First-principles data

Formula & Space group & System & Method & Remark & Result & expt. \\
\hline
Ge$_{3}$Te & P4/mmm, No. 123 & - & DFT-PBEsol & - & bulk modulus B 64 GPa & - \\
TaNb$_{2}$Au$_{6}$Al$_{3}$ & Cmmm, No. 65 & - & SOGGA & - & DOS near E$_{F}$ (about ±0.4 eV) 0.481 states/eV per atom & - \\
tetradymite-type Bi$_{2}$Te$_{2}$Se & R$\bar{3}$m, No. 166 & - & evGW0@r²SCAN & - & theoretical E$_{gap}$ 0.68 eV & band gap 0.3 eV (n-type) \\
LaBN$_{2}$ & R$\bar{3}$m, No. 166 & - & DFT-r2SCAN & doubtful & orientationally averaged effective hole mass (harmonic average) 0.822 m_e & - \\
MgZrIrIn & F$\bar{4}$3m, No. 216 & (001) in-plane biaxial strain of +3%, no out-of-plane cell relaxation & LAK & - & theoretical E$_{gap}$ 0.71 eV & - \\
Ta$_{5}$Ru & C2/m, No. 12 & +3% strain applied along the [010] axis & PET-OMat-S (machine-learned potential) & - & strain energy E$_{s}$ 8.850 meV/atom; σ (uniaxial, tension positive) 5.485 GPa & - \\
MoSe$_{2}$ & P$\bar{6}$m2, No. 187 & - & revPBE0 & - & theoretical E$_{gap}$ 2.50 eV & MoSe2 (P-6m2): optical gap 1.54 eV (film, 1 layer, room-temperature photoluminescence) \\
CaAuZn$_{2}$Si & I4mm, No. 107 & - & DFT (LDA) & without LO-TO splitting & highest optical phonon frequency at Γ 365 cm⁻¹ & - \\
Cu$_{2}$ThSb$_{2}$ & P$\bar{3}$m1, No. 164 & in the Na$_{2}$ThSb$_{2}$ lattice & PET-OMat-S (machine-learned potential) & - & lowest optical phonon frequency at Γ (imaginary shown as negative) 87.89 cm⁻¹ & - \\
MgZnO$_{2}$ & P$\bar{3}$m1, No. 164 & -0.5% strain applied along the [0001] axis & DFT (LDA) & - & strain energy E$_{s}$ 0.212 meV/atom; σ (uniaxial, tension positive) -1.483 GPa & - \\
In$_{2}$HfN$_{2}$ & R$\bar{3}$m, No. 166 & - & HSE06+D3(BJ) & doubtful: the gap is so narrow that the bands may be inverted & conduction-band effective mass 0.27 m_e & - \\
InGa$_{3}$P$_{4}$ & Pmm2, No. 25 & - & PET-OMat-S (machine-learned potential) & - & average volume per atom 22.2 Å3/atom & - \\